First-principles data

Formula & Symmetry & Case & Functional & Result & observed \\
\hline
Ca2BN2(N3) & I-4m2, tetragonal & - & r²SCAN & magnetic moment 0.00 μ_B/atom & - \\
Fe3CoN & Pm-3m, cubic & - & GGA-PBE & magnetic moment 1.77 μ_B/atom & - \\
W2MoN2 & R-3m, rhombohedral & - & r²SCAN & shear modulus 179.4 GPa; Young's modulus E 463 GPa & - \\
CsPdCl3 & Pm-3m, cubic & - & r2SCAN+rVV10 & volume per atom 24.9 Å³ per atom & - \\
Na3BiV2O8 & P-3, trigonal & - & r²SCAN & theoretical bandgap 3.12 eV & - \\
Mn2Ni4Zn & P2/m, monoclinic & - & r²SCAN & max. atomic moment 3.62 Bohr magnetons; volume magnetization μ0M 1.10 T; absolute value of the spin polarization at EF 31 %; energy by which FM order is favored over the best competing order -23 meV per magnetic atom & - \\
CaSO4 & P213, cubic & - & r²SCAN & volume per atom 16.1 Å³ per atom & CaSO4 (Cmcm): volume = 12.72 Å³/atom (diffraction) \\
LiMnP & Imma, orthorhombic & - & r2SCAN+rVV10 & density 3.22 g/cm3; energy above the convex hull of competing phases 24 meV per atom; cohesive energy 3.61 eV per atom & LiMnP (LiMnP type, P4/nmm): density = 3.05 g/cm³ (measured density) \\
PtCOCl2 & P21/c, monoclinic & - & r2SCAN+D4 & formation energy -0.69 eV per atom & - \\
Cu2BeSiTe4 & P-42m, tetragonal & - & r²SCAN & magnetic moment 0.00 μ_B/atom & - \\
Mn2Fe2O5 & C2/m, monoclinic & transition: Curie & PBE force theorem & force-theorem Weiss temperature -1886 K & - \\
Ag3Ni2F7 & Amm2, orthorhombic & - & r2SCAN+U & volume per atom 13.0 Å³ per atom & - \\
Ni3IrGe3Sb & Pm, monoclinic & - & r²SCAN & bulk modulus K 142 GPa & - \\
LiMn4N4 & I4/m, tetragonal & - & r²SCAN & max. atomic moment 2.71 Bohr magnetons; volume magnetization μ0M 0.00 T; absolute value of the spin polarization at EF 0.0 %; energy by which FM order is favored over the best competing order -284 meV per magnetic atom & - \\
CsZnAs & Cmcm & - & r2SCAN+rVV10 & density 4.22 g/cm3; energy above the convex hull of competing phases 127 meV per atom; cohesive energy 2.29 eV per atom & - \\
RaSrAt4 & Pm, monoclinic & - & r2SCAN+rVV10 & magnetic moment 0.00 μ_B/atom & - \\
Nb2AsTe2 & R-3m & - & r2SCAN+rVV10 & density 7.08 g/cm3; cohesive energy 4.85 eV per atom; density of states at the Fermi level 0.551 per eV per atom & - \\
NaAlSeCl2 & Ima2, orthorhombic & - & HSE06 & theoretical Eg (direct) 4.50 eV & - \\
TlAgCuF5 & C2/c, monoclinic & - & a study of an altermagnet's splitting in HSE06 (with r2SCAN's k-mesh correction) & average altermagnetic splitting ⟨ΔE⟩ from HSE06 0.063 eV & - \\
NH4FeF4 & I-4c2, tetragonal & - & r²SCAN & formation energy -1.64 eV per atom & - \\
Li2MgSiO4 & P2/c, monoclinic & - & r²SCAN & formation energy -2.70 eV per atom & - \\
LiNbN2 & Pmma & - & r²SCAN & volume per atom 11.6 Å³ per atom & - \\
Tl2CoFeTe4 & I-42m, tetragonal & - & r²SCAN & formation energy -0.14 eV per atom & - \\
Rb2HgTeO4 & P4/mmm & - & r2SCAN+rVV10 & formation energy -1.30 eV per atom & - \\